DFT results

| crystal | symmetry | system | functional | remark | result | lab value |
|---|---|---|---|---|---|---|
| Lu2Pt(010) | Pnma, no. 62 | 9.2 Å thick | vdW-DF-C09 | doubtful: it includes the strain energy of another functional's geometry | surface energy γ 1.59 J/m^2 | - |
| wolframite-type NiMoO4 | P2/c | - | r²SCANh | not the ground state | calculated largest Eg near the Fermi energy 2.612 eV; calculated ε(lowest unoccupied) − ε(highest occupied) 2.612 eV; largest atomic spin magnetic moment 1.717 μ_B | band gap 1.7 eV (polycrystal, 295 K, optical reflectance edge); NiMoO4 (C2/m): ordered moment 1.45 μB (for Ni, 1.5 K, neutron powder diffraction) |
| In5NAs3Sb | Cm | - | r²SCAN | - | density of electronic states g(E) within roughly 0.4 eV on either side of the Fermi level 0.068 states/eV per atom | - |
| La2CoNiN | P4/mmm, no. 123 | - | GGA-PBEsol | - | V/N 18.4 A^3/atom | - |
| Hf2NbC3 | P-3m1, no. 164 | neutral niobium antisite on the hafnium site (Nb_Hf), 24-site supercell, all Δμ = 0 relative to the elemental phases | LDA | doubtful: it includes the strain energy of another functional's geometry | defect formation energy 0.89 eV | - |
| NaSr2Pb2B3N6 | Fmmm, no. 69 | - | r²SCAN | doubtful: the cell and its end members may not have kept one structure | ΔE_mix vs. Im-3m NaSr4B3N6 and Im-3m NaPb4B3N6 -10.24 meV/atom | - |
| Zn8Se3Te5 | Cm | - | GGA-PBEsol | - | enthalpy of formation -0.47 eV per atom | - |
| HfRuSb(110) | F-43m, no. 216 | 8.8 Å thick | r²SCAN+SOC | - | vacuum work function 4.03 eV | - |
| Mg3Pb3P2TeO14 | P321, no. 150 | substitutional antimony impurity at the phosphorus site (Sb_P), substitution level 1/4 | r²SCAN | - | unit-cell edge length a 8.485 Å; c-axis length 5.253 Å; ⟨dNN⟩ (dopant site, 4-fold coordination) 1.872 Å; atomic volume change ΔΩ/Ω0 2.134 % | - |
| V3Mn(110) | Fm-3m, no. 225 | 6.1 Å thick | r²SCAN | - | density of electronic states g(E) within roughly 0.2 eV on either side of the Fermi level 1.251 states/eV per atom | - |
| strontium metaantimonate | C2/m, no. 12 | - | GW (G₀W₀@HSE06) | - | calculated Eg 4.80 eV | SrSb2O6 (P-31m): band gap 5.0 eV (powder, optical) |
| Nb3Si2 | P4/mbm, no. 127 | - | GGA-PBEsol | - | elastic stiffness coefficient c33 306.1 GPa; elastic stiffness coefficient c44 139.7 GPa; Poisson's ratio (Voigt–Reuss–Hill average) 0.257; longitudinal wave speed cL in a polycrystal 7.153 km/s; polycrystalline shear wave velocity 4.090 km/s; Debye characteristic temperature from elastic data 541.7 K | - |
| YNiGeSi | Cmcm | (001) surface, 8.0 Å film | GGA-PBEsol | - | surface energy γ 1.41 J/m^2 | - |
| TaNb2HfO8 | Pmmm, no. 47 | - | GGA-PBEsol | - | enthalpy of formation -2.86 eV per atom | - |
| Fe2TlSnO6 | R3 | Co substituting for Fe (site 2 of 2), 1 in 8 | r²SCAN | doubtful: the cells may differ in a second way, such as a distortion that only some of them made, so their differences needn't come from the stated change | substitution energy E_sub 0.48 eV | - |
| calcium titanium trioxide(10-11) | R-3, no. 148 | 8.7 Å thick | HSE | - | mean NN distance 1.917 Å; film thickness measured between the outermost atomic centers 8.230 Å; shortest interatomic distance 1.742 Å | - |